Mg2ZnO3, thin (10-10)-oriented layer, approximately 10 Å thick, {211} in cubic notation by DFT (PBEsol) => ionization energy 4.01 eV
ordered Ga0.5Al0.5As(11-20) surface (space group P3m1), 12.0 Å thin film by DFT (r2SCAN) => ionization energy 5.46 eV
In2GaPAs2(010) surface (space group Cm), 4.2 Å thin film by RPBE => ionization energy 5.13 eV
indium phosphide, thin (110)-oriented layer, around 8 Å in thickness by DFT (PBEsol) => ionization energy 5.23 eV
ordered Ge0.4Si0.6(001) surface (space group C2/m), 10.6 Å layer with hydrogen surface passivation by DFT (r2SCAN) => ionization energy 5.03 eV
ordered In0.4Ga0.6As(11-20) surface (space group R3m), 8.2 Å thin film by r²SCAN+D3(BJ) => ionization energy 5.19 eV
Mg2SnZn3S3Se3(10-10) surface (space group P31m), 12.1 Å thin film by DFT-LDA => ionization energy 5.10 eV
baddeleyite-type TaNO(001) surface, 5.1 Å thin film by DFT (PBE) => ionization energy 6.41 eV
ordered Si0.5Sn0.5(11-20) surface (space group P3m1), 8.5 Å layer with hydrogen surface passivation by DFT-LDA => ionization energy 4.60 eV
karrooite (magnesium dititanate), (001) surface plane, 15.2 Å thin film by DFT (r2SCAN) => ionization energy 6.41 eV
ZrSnS4, isolated sheet by r²SCAN+rVV10 => ionization energy 6.94 eV
CaF2 (space group Pnma), (001) surface, 10.4 Å film by DFT (PBEsol) => ionization energy 7.76 eV [experiment: CaF2 (Fm-3m): ionisation energy 11.96 eV (printed as work function, counted from valence band top)]
molybdenum disulfide, isolated sheet by rSCAN => ionization energy 6.18 eV
Sc2CS(11-20) surface (space group P3m1), 5.6 Å thin film by DFT (PBEsol) => ionization energy 3.55 eV
alpha-quartz germanium dioxide(0001) surface, 11.5 Å thin film by PW91 => ionization energy 8.20 eV
zirconia, thin (001)-oriented layer, ≈8 Å thick, Zr → Ge substitution at the outermost Zr sites by HSE06@PBE => ionization energy 8.30 eV
Al3PAs2(010) surface (space group Cc), 17.9 Å thin film by HSE06@PBE => ionization energy 5.85 eV
MoSeTe (space group Cm), isolated sheet, 1-layer slab by HSE06@PBE (remark: doubtful) => ionization energy 5.59 eV
BiSbTe3 (space group P21/m), isolated sheet, 1-layer slab by DFT-LDA => ionization energy 5.34 eV
Al3As2Sb(11-20) surface (space group P3m1), 10.3 Å thin film by hybrid DFT (HSE06) => ionization energy 5.48 eV
AlSb (space group F-43m), (110) surface, 10.9 Å film by RPBE+D3 => ionization energy 4.59 eV [experiment: ionisation energy 5.22 eV ((110) face)]
orthorhombic zinc monoantimonide(010) surface (space group Pbca), 3.9 Å thin film by DFT-LDA => ionization energy 4.74 eV
rock-salt KCl (space group Fm-3m), (001) surface, 15.6 Å film by DFT (PBEsol) => ionization energy 6.25 eV [experiment: KCl (Fm-3m): ionisation energy 8.72 eV (photoelectric threshold)]
theta-Al2O3 (space group C2/m), (100) surface, 5.8 Å film by DFT-LDA => ionization energy 7.33 eV